{"formula": "Zn2GaIn3O8", "sg": "Cm", "xc": "DFT-PBE", "mean atomic volume [Å3/atom]": 12.8}
{"formula": "NbP₂Ta", "sg": "Imm2, no. 44", "case": "-1% biaxial strain in the (010) plane", "xc": "DFT (LDA)", "d_max from Nb to its first coordination shell [Å]": 2.505, "out-of-plane strain normal to (010) [%]": 0.857}
{"formula": "HfS₈TiZr₂", "sg": "C222, no. 21", "xc": "DFT-PBE", "unit cell dimension a [Å]": 7.091, "lattice parameter b [Å]": 11.11, "lattice parameter c [Å]": 7.094, "volumetric mass density [g/cm^3]": 3.954, "nearest-neighbor distance averaged over all atoms [Å]": 2.477}
{"formula": "NiPd₂PtSi₄", "sg": "Pm, no. 6", "case": "-2% biaxial strain in the (001) plane", "xc": "DFT-PBE", "density of states within about 0.2 eV of the Fermi energy [states/eV per atom]": 0.328, "strain energy [meV/atom]": 8.467, "half-trace of the in-plane stress tensor (compression negative) [GPa]": -4.546}
{"formula": "1T-stannic selenide", "sg": "P3̄m1, no. 164", "case": "at 3 GPa", "xc": "DFT (LDA)", "mean atomic volume [Å3/atom]": 23.4, "measured": "SnSe2 (P-3m1) at ambient pressure: volume 25.73 Å³/atom (diffraction)"}
{"formula": "Ga₄N₃P", "sg": "P4̄3m, no. 215", "xc": "DFT-PBE", "mean atomic volume [Å3/atom]": 13.8}
{"formula": "AgAl₁₂NiRh₂", "sg": "I4/mmm, no. 139", "case": "at 4 GPa", "xc": "DFT-PBEsol", "density of states within about 0.4 eV of the Fermi energy [states/eV per atom]": 0.344}
{"formula": "Mo₂SSe₃", "sg": "P3̄m1, no. 164", "case": "-0.8% biaxial strain in the (0001) plane", "xc": "PET-OMat-S+D3(BJ) (machine-learned potential)", "mean atomic volume [Å3/atom]": 18.9}
{"formula": "PbSnO₃ (lead metastannate)", "sg": "Pm3̄m, no. 221", "case": "on the lattice of PbTiO3", "xc": "DFT-PBEsol", "theoretical energy gap [eV]": 2.44, "measured": "unstrained PbSnO3 (Fd-3m): band gap 2.8 eV (powder, UV-vis diffuse reflectance)"}
{"formula": "S₆Sn₂Ti", "sg": "P3̄m1, no. 164", "xc": "DFT-HSE06", "theoretical energy gap [eV]": 1.21}
{"formula": "3R-tungsten(IV) sulfide", "sg": "R3m, no. 160", "case": "-4.5% biaxial strain in the (0001) plane", "xc": "GFN1-xTB (tight binding)", "strain energy [meV/atom]": 57.05, "half-trace of the in-plane stress tensor (compression negative) [GPa]": -13.01}
{"formula": "ScNbH2", "sg": "Pmmm", "xc": "DFT-r2SCAN", "formation energy per atom [eV atom⁻¹]": -0.37}